We ran DFT-LDA on S6 Sn1 Ti1 Zr1 in P3m1 and found that its average volume per atom is 20.0 Å³ per atom. We ran BEEF-vdW on clinocervantite (antimony dioxide) and found that its average volume per atom is 13.4 Å³ per atom. In the lab, it shows a volume of 12.66 Å³/atom (diffraction). When CsNbCl6 in R-3 is calculated with HSE06 hybrid DFT (remark: without LO-TO splitting), the highest Γ-point phonon frequency is 368 cm-1. We ran PET-OMAD-S (machine-learned potential) on half-Heusler LiAlGe and found that its G_Hill is 43.73 GPa, its Young's modulus (Voigt–Reuss–Hill average) is 105.0 GPa, its stiffness matrix element C11 is 108.7 GPa, its stiffness matrix element C12 is 33.09 GPa, its stiffness matrix element C44 is 48.20 GPa and its VRH Poisson's ratio is 0.200. We ran MACE-MPA-0 (machine-learned potential) on Hg1 Te4 Zn3 in R3m and found that its heat of formation is -0.40 eV atom⁻¹. When Cd1 O1 Sr1 Te1 in P63mc is calculated with vdW-DF2, the bulk modulus K is 41 GPa. We ran PET-OMAD-S (machine-learned potential) on Al5 As3 In1 Sb3 in P3m1 and found that its bulk modulus K is 55 GPa. We ran MACE-MPA-0+D3(BJ) (machine-learned potential) on bismuth thiobromide (BiSBr) in P21/m and found that its average volume per atom is 30.4 Å³ per atom. Measurements on BiSBr (Pnma) find a volume of 26.00 Å³/atom (diffraction).